Q: What does scalar-relativistic CCSD(T) give for an isolated In⁰–In⁰ atom pair (lowest-energy state found, with respect to the isolated atoms) (remark: not checked against measurements)?
A: The interaction energy (0.9 Å apart) is 427.6 eV, the interaction energy (1 Å apart) is 278.5 eV, the interaction energy (1.1 Å apart) is 183.4 eV, the interaction energy (1.2 Å apart) is 118.1 eV, the interaction energy (1.3 Å apart) is 75.86 eV and the interaction energy (1.4 Å apart) is 49.00 eV.

Q: What does rev-vdW-DF2 give for MoCl3 adsorbed on Si-terminated hexagonal MoSi2(10-11) (remark: this method missed its lab check on binding energies; the surface itself rearranges; some starts fell apart, so it may be short-lived)?
A: The harmonic free energy of adsorption at 10 Pa (200 °C) is -2.34 eV, the harmonic free energy of adsorption at 10 Pa (300 °C) is -2.05 eV and the harmonic free energy of adsorption at 10 Pa (400 °C) is -1.76 eV.

Q: What does HSE06 on r²SCAN geometries give for a Ga atom (neighbours O at 1.83, 1.88, 2.03 and 2.03 Å; H at 1.72 Å; nearest metal Ga at 2.84 Å; 1.72 Å from the defect) at an O vacancy holding one H (charge 0; as H on metal; the missing O was bonded to 3 Ga; nearest metals Ga at 1.7 Å, Ga at 1.9 Å, Ga at 2.2 Å, Zn at 3.1 Å and Ga at 3.1 Å) in amorphous Ga-Zn-O with Ga:Zn = 2:1 (remark: not checked against measurements; a learned potential made the glass; this method's Ga and In couplings were 30 to 70% too small in two measured radicals; the isotropic part lacks core polarization; this form is never the stable one in HSE06)?
A: The isotropic ⁶⁹Ga hyperfine coupling is 431 MHz, the principal ⁶⁹Ga hyperfine value (smallest in size) is 405 MHz, the principal ⁶⁹Ga hyperfine value (middle in size) is 405 MHz and the principal ⁶⁹Ga hyperfine value (largest in size) is 482 MHz.

Q: What does RPA@PBEsol//rev-vdW-DF2 give for C54 titanium disilicide in Fddd (remark: not checked against measurements)?
A: The energy of formation is -0.50 eV per atom.
In experiments on it, the formation enthalpy is -171 kJ/mol (solute-solvent drop calorimetry).

Task: estimate the HSE06-D3//r²SCAN+rVV10 result for AlHMe2 adsorbed on bare Si(100), with buckled dimers (p(2×2)) (adsorbed as the whole molecule, 0.85 per square nanometre) (remark: the same calculation in r2SCAN+rVV10 missed its lab check; counts from the monomer, though the vapour can be largely dimers; at best metastable, as a reacted form is lower in r2SCAN+rVV10).
Answer: adsorption energy (negative if bound) -1.62 eV

Q: What does LDA give for polar orthorhombic (Pca21) HfO2 with Ga on 12.5% of the cation sites and Nb on 12.5% of the cation sites (stress-free, one quasi-random Hf24Ga4Nb4O64 cell, single domain, axis 1 the long one and 3 along the polarization as counted from fluorite) (remark: not checked against measurements)?
A: The piezoelectric constant e31 is -2.56 C/m², the piezoelectric constant e32 is -1.85 C/m², the piezoelectric constant e15 is -0.42 C/m² and the piezoelectric constant e24 is 0.89 C/m².

Q: What does r²SCAN-D4/SMD//B3LYP-D4 give for the solution-phase reaction H2O2 + Zn(OH)(OSn(OH)3)(H2O)2 → Zn(OH)(OOH)(H2O)2 + Sn(OH)4 (H2O solvent) (undissociated species, c = 1 mol/L, pure H2O as implicit solvent only) (remark: checked against only a few measurements)?
A: The Gibbs energy of reaction at 25 °C is 4.3 kJ/mol.

Q: What does ωB97X-D3(BJ) give for gaseous NbH(CH3)3Cl?
A: The dipole moment is 1.28 D.

Q: What does r²SCAN with semicore states give for an O atom (bonded to 2 Ga and 1 Zn at 1.82 to 2.00 Å) in amorphous Ga-Zn-O with Ga:Zn = 5:1 (quenched structure 1, no defects) (remark: such values missed their lab check; a learned potential made the glass)?
A: The quadrupole coupling C_Q of ¹⁷O is 5.46 MHz.

Q: What does r2SCAN give for a vacancy on the Ga sublattice in CuAu-type InGaAs2 (total spin moment of 0 μB in the -1 charge state and 1 μB in the -2 charge state) (remark: the spin is unsure; may be a broken-symmetry spin state; depends on the cell's size)?
A: The mass-weighted displacement ΔQ between the charge states (-1/-2) is 2.98 amu^½ Å and the largest displacement of an atom between the charge states (-1/-2) is 0.15 Å.

Q: What does HSE06 give for substitutional defect Ru_Se in an unsupported 2H-WSe2 sheet one monolayer thick (remark: a hybrid suits the metal reservoir poorly; not checked against measurements)?
A: The formation energy when neutral (from hcp Ru and solid Se) is 4.11 eV.

Q: What does r2SCAN give for copper interstitial in amorphous Ta3N5 (charge state +1, ground-state site in each structural model, averaged over models) (remark: this method missed its lab check; a learned potential made the glass)?
A: The distance from Cu to its nearest atom is 1.98 Å.

Q: What does ωB97M-V//ωB97X-D3(BJ) give for the gas-phase dissociation BH2(CF3)⁺ → BH2 + CF3⁺ (remark: not checked against measurements)?
A: The dissociation energy at 0 K is 1.85 eV.

Task: estimate the HSE06 on r²SCAN geometries result for an O atom (bonded to 1 In, 2 Ga and 1 Zn at 1.88 to 2.32 Å) in amorphous multicomponent oxide with In, Ga and Zn cations in a mole ratio of 1:1:2 (quenched structure 1, no defects) (remark: such values missed their lab check; a learned potential made the glass).
Answer: quadrupole coupling C_Q of ¹⁷O -2.65 MHz

Q: What does CCSD(T)//ωB97X-D3(BJ) give for dissociative ionization of gaseous BH(OH)2 into B(OH)2 + H⁺ + 2 e⁻ by electron impact (remark: not checked against measurements)?
A: The thermochemical threshold energy at 0 K is 18.13 eV.

Q: What does RPA@PBEsol//r²SCAN+rVV10 give for the reaction HCl(g) → HCl(surface, split or whole) on α-quartz SiO2(0001) with 9.7 geminal silanols per nm², after adsorbing 4.2 HCl per nm² (1.44 nm² cell) (remark: not checked against measurements)?
A: The mean reaction energy (from zero up to this coverage) is -0.13 eV.